Formula & Symmetry & Case & Method & Remark & Result & experiment \\
\hline
Au6AgIn2 & P42/mnm & (100) surface, 17.8 Å film & HSE & - & D(E) averaged from about 0.2 eV below to about 0.2 eV above EF 0.266 states/eV per atom & - \\
Co₂N & Pnnm & - & r²SCAN & - & atomic volume 8.9 A^3/atom & volume 9.52 Å³/atom (diffraction) \\
FeSi2 & P4/mmm & (101) surface, 7.1 Å film & HSE & - & D(E) averaged from about 0.2 eV below to about 0.2 eV above EF 0.194 states/eV per atom & - \\
Ti₆CSb₂(111) & Fm3̄m & 14.3 Å film & r2SCAN+D3(BJ)+SOC & doubtful: it includes the strain energy of another functional's geometry & surface energy γ 1.82 J m-2 & - \\